Computed values

[DFT (PBEsol)] VCoSi (Pnma), -3% biaxial strain in the (001) plane: computed bandgap = 0.00 eV
[DFT (PBEsol)] cubic double perovskite Sr2NiWO6, -2.4% biaxial strain in the (111) plane: highest spin moment of any atom = 1.598 μ_B, energy relative to the unstrained structure = 13.27 meV atom⁻¹, direction-averaged in-plane stress σip (positive for tension) = -7.284 GPa [experimental value: unstrained Sr2NiWO6 (tetragonal B-site ordered double perovskite, I4/m): ordered moment = 1.9 μB (for Ni, 1.5 K, neutron powder diffraction)]
[PBE0@PBE] ordered GeS0.5Se0.5 (Pmc21, orthorhombic), +3% biaxial strain in the (001) plane: computed bandgap = 2.33 eV [experimental value: unstrained GeS0.5Se0.5 (alloy, Pnma): band gap = 1.28 eV (optical absorption)]
[AM05] NaI (Fm-3m), -1% biaxial strain in the (111) plane: hole effective mass (harmonic mean over directions) = 0.784 mₑ, energy relative to the unstrained structure = 0.840 meV atom⁻¹, direction-averaged in-plane stress σip (positive for tension) = -0.256 GPa
[optB88-vdW] ordered Hf0.5Ti0.5Si (Pmc21, orthorhombic), +2.4% uniaxial strain along [100]: DOS near EF (about ±0.2 eV) = 0.265 states/eV per atom
[SevenNet-0 (machine-learned potential)] ordered Hf0.5Ti0.5O2 (P-4m2, tetragonal): average volume per atom = 10.7 Å³/atom
[rSCAN] wurtzite BP (P63mc): computed minimum vertical band gap = 2.887 eV [experimental value: BP (F-43m): smallest direct gap = 4.25 eV (film, photo- and electroreflectance)]
[PET-OMAD-S+D3(BJ) (machine-learned potential)] ordered HgSe0.25Te0.5S0.25 (P1, triclinic): average volume per atom = 28.4 Å³/atom